First-principles data

| compound | symmetry | experiment | method | result |
|---|---|---|---|---|
| alpha-MnAs | - | a = 3.72, c = 5.7 Å (B8, approximate composition) | r²SCAN | lattice constant a 3.748 Å; lattice constant c 5.707 Å |
| NaYbS2 | R-3m | a = 3.91, c = 20 Å (diffraction) | revTPSS | lattice constant a 3.935 Å; lattice constant c 19.786 Å |
| phase II CsNO3 | - | a = 10.95, c = 7.716 Å (II (trigonal), 298 K) | BEEF-vdW | lattice constant a 11.329 Å; lattice constant c 8.021 Å |
| inverse spinel CoFe2O4 | Imma, No. 74 | - | PBE+U | lattice constant a 6.011 Å; lattice constant b 5.962 Å; lattice constant c 8.512 Å |
| HgIn2S4 | Fd-3m, No. 227 | a = 10.812 Å (spinel) | r²SCAN0 | lattice constant a 10.871 Å |
| Pd2In3 | P-3m1 | a = 4.53, c = 5.5 Å (D5_13 type) | revPBE | lattice constant a 4.659 Å; lattice constant c 5.629 Å |
| K2Hg3Sn2S8 | Aea2, No. 41 | a = 19.563, b = 9.853, c = 8.467 Å (single crystal, single-crystal X-ray diffraction, on the paper's own axes) | revPBE+D3 | lattice constant a 19.568 Å; lattice constant b 9.905 Å; lattice constant c 8.244 Å |
| KYbSiS4 | P21 | a = 6.316, b = 6.557, c = 8.571 Å (single crystal, 298 K, single-crystal X-ray diffraction, on the paper's own axes) | r²SCANh | lattice constant a 6.364 Å; lattice constant b 6.589 Å; lattice constant c 8.543 Å; cell angle β 107.30 degrees |
| Ag | Fm-3m | a = 4.08 Å (cubic, 300 K) | BLYP | lattice constant a 4.256 Å |
| PtAs2 | Pa-3 | a = 5.968 Å (pyrite, 298 K, X-ray diffraction) | revPBE+D3 | lattice constant a 5.957 Å |
| Cs2CuNbSe4 | Fddd, No. 70 | a = 5.804, b = 14.486, c = 25.418 Å (293 K, diffraction, on the paper's own axes) | BEEF-vdW | lattice constant a 5.880 Å; lattice constant b 15.079 Å; lattice constant c 26.385 Å |
| LuAg2 | I4/mmm, No. 139 | a = 3.628, c = 9.113 Å (MoSi2 type) | GGA-PBEsol | lattice constant a 3.603 Å; lattice constant c 9.030 Å |